DFT results

Task: estimate the LDA result for CsBiF4 (P4/mmm) (remark: without LO-TO splitting).
Answer: highest zone-center phonon frequency 382 cm-1

Q: What does r2SCAN give for CaAgZnSi2 (I-4m2) (+3% biaxial strain in the (001) plane, other dimensions held) (remark: without LO-TO splitting)?
A: The highest zone-center phonon frequency is 434 cm-1.

Task: estimate the PET-OMAD-S+D3(BJ) (machine-learned potential) result for thallium gallium aluminum nitride (Tl$_{2}$GaAl$_{2}$N$_{5}$) (I-4m2, No. 119) (remark: without LO-TO splitting).
Answer: highest zone-center phonon frequency 687 cm-1

Q: What does rVV10 give for Zr$_{3}$S$_{5}$Se (R3, No. 146) (remark: without LO-TO splitting)?
A: The highest zone-center phonon frequency is 305 cm-1.

Task: estimate the PBEsol result for SiGe (C2/m, No. 12) (remark: without LO-TO splitting).
Answer: highest zone-center phonon frequency 481 cm-1
Experimentally, Si0.5Ge0.5 (diamond-type random alloy, Fd-3m) has a highest zone-centre phonon of 490 cm⁻¹ (film, 300 K, Raman scattering).

Task: estimate the HSEsol result for intermetallic MnPt$_{2}$Ga (Fm-3m, No. 225) (remark: without LO-TO splitting).
Answer: highest zone-center phonon frequency 231 cm-1

Q: What does LDA give for InGa$_{3}$As$_{2}$Sb$_{2}$ (Pmm2, No. 25) (remark: without LO-TO splitting)?
A: The highest zone-center phonon frequency is 248 cm-1.

Q: What does PBEsol give for barium strontium magnesium arsenide (BaSr$_{3}$Mg$_{2}$As$_{4}$) (Cm, No. 8) (uniaxial strain ∥ [001]: +1.5%, transverse dimensions constant) (remark: without LO-TO splitting)?
A: The highest zone-center phonon frequency is 273 cm-1.